crystal & space group & measured & method & remark & result \\
\hline
CeN & No. 225 & - & vdW-DF3-opt2 & - & magnetic moment 0.16 μB per atom \\
EuF$_{2}$ & No. 225 & shear modulus 30.79 GPa (fluorite, single crystal, 300 K, Hill average of single-crystal constants, ultrasonic pulse), Poisson's ratio 0.294 (fluorite, 300 K, Hill average, ultrasonic pulse), C11 121.6 GPa (fluorite, single crystal, 77 K, ultrasonic), C12 50.1 GPa (fluorite, single crystal, 77 K, ultrasonic) & PBE+D3 & - & isotropic shear modulus 29.7 GPa; isotropic Young's modulus 77.9 GPa; isotropic Poisson's ratio 0.312; elastic constant C11 114 GPa; elastic constant C12 46.8 GPa; elastic constant C13 46.8 GPa \\
defect pyrochlore AgSbO$_{3}$ & - & - & revPBE+D3 & - & formation energy -0.91 eV per atom \\
IrSe$_{2}$ & No. 62 & - & rev-vdW-DF2 & - & formation energy -0.32 eV per atom \\
fluorite-type LuH$_{2}$ & - & volume 10.62 Å³/atom (diffraction) & PBE+D3 & - & volume 10.2 Å³ per atom \\
ferroelectric LiNbO$_{3}$ & No. 161 & C33 245 GPa (single crystal, constant field), C44 60.1 GPa (trigonal, single crystal, 293 K, ultrasonic), C66 75 GPa (single crystal) & r2SCANh & - & elastic constant C33 248 GPa; elastic constant C44 60.9 GPa; elastic constant C66 74.6 GPa \\
α-MgH$_{2}$ & - & formation enthalpy -75 kJ/mol (rutile-type, from dissociation enthalpy, standard pressure) & PBE0 & - & formation energy -0.23 eV per atom \\
LaTi$_{2}$Al$_{20}$ & No. 227 & - & revPBE & - & formation energy -0.24 eV per atom \\
Tl$_{3}$VS$_{4}$ & No. 217 & optical gap 1.8 eV (optical transmittance edge) & rev-vdW-DF2 & - & calculated band gap 1.90 eV \\
YbTe & Fm-3m & band gap 2.0 eV & HSE06, corrected for spin-orbit coupling & - & calculated band gap 1.01 eV \\
Fe$_{2}$As & No. 129 & volume 13.10 Å³/atom (diffraction) & AM05 & - & volume 12.1 Å³ per atom \\
RbAg$_{2}$SbS$_{4}$ & No. 154 & a = 6.63, c = 16.7 Å (diffraction) & DFT-r2SCAN & - & lattice constant a 6.667 Å; lattice constant c 16.760 Å \\
lacunar spinel GaNb$_{4}$S$_{8}$ & - & volume 19.15 Å³/atom (50 K, diffraction) & DFT-r2SCAN & - & volume 19.4 Å³ per atom \\
FeTe$_{2}$O$_{5}$Br & No. 14 & ordered moment 4.02 μB (single crystal, for Fe, amplitude of incommensurate modulated moment, combined 1.8 K and 5 K data, neutron diffraction) & r2SCAN+D4 & - & spin moment of Fe 3.83 μB \\
Cs$_{2}$Ag$_{2}$TiS$_{4}$ & No. 132 & a = 6.024, c = 13.566 Å (153 K, X-ray diffraction) & r2SCAN+rVV10 & - & lattice constant a 6.005 Å; lattice constant c 13.597 Å \\
Cu$_{3}$PS$_{4}$ & No. 31 & - & vdW-DF2 & - & formation energy -0.32 eV per atom \\
3R-AgGaO$_{2}$ & - & - & r2SCANh & - & isotropic shear modulus 48.5 GPa; isotropic Young's modulus 132 GPa; isotropic Poisson's ratio 0.366; elastic constant C11 267 GPa; elastic constant C12 97.2 GPa; elastic constant C13 81.5 GPa \\
zinc-blende ZnS & F-43m & volume 19.09 Å³/atom (diffraction) & r2SCANh & - & volume 19.6 Å³ per atom \\
CuAl$_{2}$O$_{4}$ spinel & - & formation enthalpy -1823 kJ/mol, or -2.6984 eV/atom (298 K) & r2SCAN0 & - & formation energy -2.66 eV per atom \\
α-Sm & R-3m & - & DFT-PBE & 4f moments left out & magnetic moment 0.00 μB per atom \\
KLuW2O8 & C2/c & volume 12.78 Å³/atom (293 K, diffraction) & HSE06+D3 & - & volume 12.6 Å³ per atom \\
cubic CsPbCl$_{3}$ & No. 221 & volume 35.22 Å³/atom (diffraction) & DFT-PBE & - & volume 37.8 Å³ per atom \\
Co2SiO4 & Pnma & volume 10.51 Å³/atom (2 K, diffraction) & rVV10 & - & volume 10.8 Å³ per atom \\
Cu2NiSn & Fm-3m & - & LAK & - & magnetic moment 0.00 μB per atom \\